Ba4OI6 (space group P63mc); r2SCAN+rVV10 (remark: without LO-TO splitting); ω_max(Γ): 294 1/cm
Na3LuF6 (space group Cm); r2SCAN+rVV10 (remark: without LO-TO splitting); ω_max(Γ): 437 1/cm
RbZn(CO3)F (space group P-6); r2SCAN; cell volume per atom: 13.8 A^3/atom
YCuTe2 (space group P2/m); HSE06+D3; formation energy per atom: -1.10 eV atom⁻¹
Cs4BaI6 (space group P4/mmm); r2SCAN+rVV10; static ε_r: 8.2
Li2SrMg3 (space group P6/mmm); r2SCAN; total magnetic moment per atom: 0.00 μ_B/atom
cubic potassium borohydride (space group F-43m); r2SCAN+rVV10; cell volume per atom: 11.8 A^3/atom [measured: KBH4 (P42/nmc): volume 12.01 Å³/atom (diffraction)]
GeNbS4 (space group P-3m1); r2SCAN; formation energy per atom: -0.71 eV atom⁻¹
Ag2MgF4 (space group I4/mmm); r2SCAN; total magnetic moment per atom: 0.00 μ_B/atom
SrMg2Cl6 (space group P-31m); r2SCAN+rVV10; formation energy per atom: -2.45 eV atom⁻¹
Sc2Au (space group Pnma), element: Au; r2SCAN, harmonic; r2SCAN rms vibrational amplitude of Au per Cartesian direction at 298 K: 0.09 Å
KTa3S6 (space group P-62m); r2SCAN, for the best-conducting or the mean polarisation; ħω at interband Im ε = 1 (best-conducting or mean polarization): 2.40 eV; E_pl of the lowest plasmon mode (best-conducting or average polarization): 1.11 eV
Mn2BiSb (space group P-6m2); r2SCAN; cell volume per atom: 23.0 A^3/atom
Tl2CdSiTe4 (space group I-42m); HSE06; calculated energy gap: 1.06 eV
Hg2MoO4 (space group P2/c); the Bethe-Salpeter equation (on r2SCAN's bands); BSE-calculated electron–hole binding energy of the lowest-lying spin-singlet exciton: 0.309 eV; energy offset ΔE of the lowest optically bright exciton from the lowest singlet state: 0.000 meV; offset above S_1 of the lowest singlet exciton that is not optically dark: 0.000 meV
rock-salt nickel hydride; r2SCAN; r2SCAN resistivity of a square wire of width 8 nm at 300 K: 15.4 μΩ cm